Simulation summary

crystal & symmetry & case & lab value & functional & remark & result \\
\hline
Pt$_4$NiAl$_3$ & I4/mmm, No. 139 & - & - & EAM (force field) & doubtful: it relaxed to a cell whose proportions differ from the given one's by over 8% & Debye temperature Θ$_D$ from the average sound velocity 296.0 K \\
fluorite-type CoSi2 & Fm-3m & +2% biaxial strain in the (001) plane & unstrained CoSi2 (Fm-3m): volume 12.87 Å³/atom (diffraction) & PET-OMAD-S (machine-learned potential) & - & volume per atom 12.7 Å³ per atom \\
Al$_2$ZnNiCa & I4mm, No. 107 & - & - & HSE06 & - & DOS within ~0.2 eV of E$_F$ 0.449 states/eV per atom; Voigt–Reuss–Hill shear modulus 24.03 GPa; modulus of elasticity (Hill average) 64.71 GPa; C$_{11}$ 87.01 GPa; C$_{12}$ 53.61 GPa; C$_{13}$ 65.50 GPa \\
rutile-type ruthenia & - & -0.75% biaxial strain in the (001) plane & unstrained RuO2 (rutile, P42/mnm): highest zone-centre phonon 716 cm⁻¹ (single crystal, B2g, highest of Raman-active modes only, Raman scattering) & HSE06 & without LO-TO splitting & maximum zone-center phonon frequency (no LO-TO splitting) 738 cm⁻¹ \\
AlZnNb$_4$N$_2$ & P-6m2, No. 187 & - & - & HSE06 & - & formation energy -0.71 eV atom⁻¹ \\
Ba$_4$Po$_3$Te & Pm-3m, No. 221 & - & - & r2SCAN & - & ⟨ε$_∞$⟩ 5.828; long-wavelength refractive index n$_∞$ averaged over polarisation directions 2.414; birefringence (n$_e$ − n$_o$) 0.000 \\
CdGa$_2$O$_4$ (cadmium gallium oxide) & P-42m, No. 111 & - & - & TASK & - & conduction-band effective mass 0.33 m_e \\
ZnSnSeTe & Pm, No. 6 & - & - & r2SCAN & - & bulk modulus B 19 GPa \\